optB86b-vdW gives ordered TaTe₀.₅Se₁.₅ (R3m) (remark: the magnetic order is undecided) a total magnetic moment per atom of 0.05 μB per atom.
HSE06 hybrid DFT predicts that LaCu₂BS₄ (I4̄2m) has a calculated smallest direct band-gap energy E_g,dir of 1.35 eV.
r2SCAN meta-GGA gives delta-AuSn an average volume per atom of 23.0 Å3/atom. As measured, AuSn (P63/mmc) has a volume of 22.35 Å³/atom (diffraction).
r2SCAN+U+rVV10 gives chromic anhydride (CrO₃) (Ama2) a total magnetic moment per atom of 0.00 μB per atom.
DFT (PBE) gives NaLiIr2Ga4 (P4/mmm) an average volume per atom of 15.0 Å3/atom.
r2SCAN meta-GGA predicts that Co6NiRh (Fm-3m) has a formation energy per atom of 0.01 eV atom⁻¹.
r2SCAN+U+rVV10 gives Mn2FeCl6 (Pbcn) an average volume per atom of 21.4 Å3/atom.
HSEsol gives KLiCdS2 (I-4m2) an average volume per atom of 22.6 Å3/atom.
r2SCAN meta-GGA predicts that Fe₂Ir₃Al (P3̄m1) has a formation energy per atom of -0.47 eV atom⁻¹.
r2SCAN meta-GGA gives AgHg₂InS₄ (Cm) a formation energy per atom of -0.37 eV atom⁻¹.
PBEsol+DMFT at 600 K with a fixed double counting gives La₃Ni₄Ge₄ (Immm) a magnetic-ion contribution to the states at the poorer edge of the DMFT gap (0 if there is no gap or a wide band sets it) of 0.0 %.
rev-vdW-DF2 predicts that Tl3BiO3 (P31m) has an average volume per atom of 26.4 Å3/atom.
DFT (PBE) gives K₂PdAs₂ (Cmcm) an average volume per atom of 29.2 Å3/atom.
r2SCAN+rVV10 gives TlBaInThTe5 (Cmc21) an average volume per atom of 36.9 Å3/atom.
r2SCAN meta-GGA predicts that huntite-type yttrium ferroborate (R32) has an average volume per atom of 9.9 Å3/atom.
r2SCAN+rVV10 predicts that Cs₂Bi₂MnS₅ (Pnma) has a current spin polarization along the optimal direction of 0.0 %, a maximal altermagnetic spin-splitting energy of 0.00 eV, an average AM spin splitting of 0.000 eV and an energy gain of the most stable altermagnetic configuration over the lowest non-altermagnetic one of -56.8 meV per magnetic atom.